Simulation summary

DFT (PBEsol) gives the (110) surface of Hf4NO in P21/c (9.3 Å film) a density of states within about 0.2 eV of the Fermi level of 0.744 states/eV per atom.

DFT (PBEsol) predicts that As substituting for Se in MgBeSe2 in I-42d (1 in 16) has a net spin moment of the cell of 0.998 μB and a largest spin moment on one atom of 0.287 μB.

HSE06+D3(BJ) predicts that ZrSnSe4 in C2/m has a computed band gap of 0.00 eV.

r2SCAN+D3(BJ) gives In2Te5(I) in Cc a computed widest gap near the Fermi level of 1.090 eV and a computed gap between filled and empty levels of 1.090 eV.

DFT (PBEsol) gives CuIn2AsTe2 in F222, orthorhombic (remark: doubtful: it relaxed to a cell whose proportions differ from the given one's by over 8%) a bulk modulus of 53 GPa.

AM05 predicts that Pb substituting for Tl (6-fold site) in Cs2Tl3Br5 in C2/m (1 in 9) has a substitution energy of 1.74 eV.

DFT (LDA) gives Bi substituting for Co in HfCoSi in Pnma (1 in 8) a density of states within about 0.4 eV of the Fermi level of 0.615 states/eV per atom.

hybrid DFT (HSE06) predicts that a Cl atom occupying a S lattice site (Cl_S) (site 2 of 3) in InGaS3 (indium gallium sulfide) in P6_1, hexagonal (1-in-18 replacement) has a computed widest gap near the Fermi level of 1.764 eV, a computed gap between filled and empty levels of 0.533 eV, a net spin moment of the cell of 1 μB and a largest spin moment on one atom of 0.295 μB. Experiment gives undoped InGaS3 (P61) a band gap of 2.73 eV (imaging spectroscopic ellipsometry).

DFT (PBEsol) predicts that ordered Mg0.25Hg0.25Zn0.5Te0.5Se0.5 in C2, monoclinic has a volume of 27.7 Å³ per atom.

DFT (PBEsol) predicts that intermetallic Mg4PdBi in C2/c, monoclinic has a bulk modulus of 38 GPa.

hybrid DFT (HSE06) predicts that a Ge atom occupying a Sn lattice site (Ge_Sn) (site 1 of 3) in Sn2OF5 in C2/m, monoclinic (25% Ge substitution) has a computed widest gap near the Fermi level of 3.624 eV and a computed gap between filled and empty levels of 3.624 eV.

hybrid DFT (HSE06) gives a (11-20)-oriented surface of BaTaRhO6 (barium tantalum rhodium oxide) in P312, trigonal (film 7.9 angstroms in thickness) an electron affinity of 5.41 eV.

DFT (PBEsol) gives La4HfAs5 (lanthanum hafnium arsenide) in I4, tetragonal a density of states within about 0.2 eV of the Fermi level of 0.240 states/eV per atom.

DFT (PBEsol) gives CuMoO4 (copper molybdenum oxide) in Cmcm, orthorhombic a lowest optical phonon at the zone centre (negative if imaginary) of 62.92 cm⁻¹.

PET-OMat-S (machine-learned potential) predicts that HgSb2S2Cl2 in C2/m, monoclinic (remark: doubtful: it relaxed to a cell whose proportions differ from the given one's by over 8%) has a volume of 30.9 Å³ per atom.

DFT (r2SCAN) gives an Au atom occupying a Cu lattice site (Au_Cu) in intermetallic Co2AgCu in I4/mmm, tetragonal (1-in-9 replacement) (remark: doubtful: it includes the strain energy of another functional's geometry) a substitution energy of 0.18 eV.

hybrid DFT (HSE06) gives Cd substituting for Cu in AgCuInGaSe4 in I-4 (1 in 4) a computed widest gap near the Fermi level of 0.861 eV and a computed gap between filled and empty levels of 0.000 eV.

PET-MAD-S 1.6 (machine-learned potential) gives the (010) surface of Y6ZnSe5 in C2/m (6.1 Å film) a surface energy of 0.98 J/m².

DFT (r2SCAN) gives a Pd atom occupying a Cu lattice site (Pd_Cu) in 2H-CuAlO2 in P6_3/mmc, hexagonal (1-in-8 replacement) a lattice constant a of 2.841 Å, a lattice constant c of 11.40 Å, a mean distance from the doped site to its 2 nearest neighbours of 1.995 Å and a change in volume per atom of 0.669 %.

MACE-MPA-0 (machine-learned potential) predicts that Ti3WFe2 in P4/mmm has a volume of 14.1 Å³ per atom.

DFT (r2SCAN) predicts that a neutral missing Ta atom (v_Ta) in ordered Ta0.5Nb0.5W in Pmmm, orthorhombic (32-atom simulation cell) has a density of states within about 0.4 eV of the Fermi level of 0.701 states/eV per atom.

r2SCAN+rVV10 gives a W atom occupying a Mo lattice site (W_Mo) in beta-MoB2 (1-in-8 replacement) a substitution energy of 0.29 eV.

DFT (PBEsol) predicts that a Mn atom occupying an Ir lattice site (Mn_Ir) in intermetallic IrCoPt in I4mm, tetragonal (1-in-18 replacement) has a substitution energy of -0.47 eV.

OFR2 gives intermetallic HfZrAuAg in P4mm, tetragonal a density of states within about 0.4 eV of the Fermi level of 0.522 states/eV per atom.